We ran PET-OMAD-S (machine-learned potential) on KAg2NbS4 [I-42m] (remark: doubtful: it relaxed to a cell whose proportions differ from the given one's by over 8%) and found that its volume is 24 Å³/atom.
We ran PBE+D3 on Sn3SiC4 [P-43m] (-0.8% biaxial strain in the (001) plane) and found that its volume is 15 Å³/atom.
We ran GGA-PBE on Tl6TaNbO8 [Amm2] and found that its volume is 21 Å³/atom.
When Au2NiSn [Fm-3m] is calculated with GGA-PBEsol, the volume is 16 Å³/atom.
We ran GGA-PBEsol on NaFeN [P6_3mc] (+0.5% biaxial strain parallel to (10-10)) and found that its volume is 13 Å³/atom.
As measured, Nb2O5 (C2/c) has a volume of 11.91 Å³/atom (diffraction). When Nb2O5 [Pmm2] is calculated with GGA-PBEsol, the volume is 12 Å³/atom.
When Au2SiS3 [Cc] is calculated with PET-OMat-S (machine-learned potential), the volume is 27 Å³/atom.
When TiSiC2 [R3m] is calculated with GGA-PBEsol, the volume is 12 Å³/atom.
We ran rev-vdW-DF2 on W4S3Se5 [P3m1] and found that its volume is 20 Å³/atom.
When CaCd9Co2 [P6/mmm] is calculated with GGA-PBE, the volume is 20 Å³/atom.
We ran DFT-LDA on MgZn3O4 [Cc] (-1% biaxial strain in the (001) plane) and found that its volume is 11 Å³/atom.
We ran PET-OMat-S (machine-learned potential) on Ti2SnO6 [C2] and found that its volume is 20 Å³/atom.
When Ge2Si [Pmn2_1] ([001] axis strained uniaxially by -1.5%) is calculated with Tersoff (force field), the volume is 22 Å³/atom.
We ran GGA-PBE on SnSi5C2 [Cm] (-3% biaxial strain parallel to (001)) and found that its volume is 16 Å³/atom.
Experiment gives Cu2ZnSnS4 (I-4) a volume of 20.02 Å³/atom (293 K, diffraction). When Cu2ZnSnS4 [Pmn21] is calculated with PET-OMat-S+D3(BJ) (machine-learned potential), the volume is 20 Å³/atom.
As measured, Au (Fm-3m) at ambient pressure has a volume of 16.88 Å³/atom (293 K, diffraction). We ran TPSS on face-centered cubic Au (at 8 GPa) and found that its volume is 17 Å³/atom.